crystal	space group	case	observed	theory	volume [Å³/atom]
ScAgSe₂	P2₁2₁2₁, #19	-	-	PET-OMat-S+D3(BJ) (machine-learned potential)	21.4
Cd2SSe	P-4m2	-	-	PET-OMat-S (machine-learned potential)	28.0
18R-zinc monosulfide	R3m, #160	-	ZnS (4-layer polytype, P63mc): volume = 19.81 Å³/atom (diffraction)	Stillinger-Weber (force field)	19.7
CrOsHgZn	P4mm, #99	8 GPa	-	GGA-PBEsol	14.6
Ta₃Nb₄N₇	I4mm, #107	-	-	GGA-PBE	10.8
HgCl2	I-42d	-	HgCl2 (Pnma): volume = 27.37 Å³/atom (diffraction)	GGA-PBE	36.7
ordered MgS₀.₅Se₀.₂₅Te₀.₂₅	Imma, #74	Imma-ordered, unlike-pair fraction 62%	-	GGA-PBE	21.3
ordered Sn₀.₅Ge₀.₁Si₀.₄	Imm2, #44	-	-	LDA	26.4
In₅GaPAs₅	P3m1, #156	under biaxial strain of +0.75% in the (0001) plane	-	PET-OMat-S+D3(BJ) (machine-learned potential)	27.4
ZrSi₅Ge₆	Pmm2, #25	-	-	PET-OMAD-S (machine-learned potential)	22.4
PtMoSe₃Te	P3m1, #156	-	-	optB88-vdW	23.3
ZrSn₂SiO₈	Cmm2, #35	-	-	GGA-PBEsol	11.2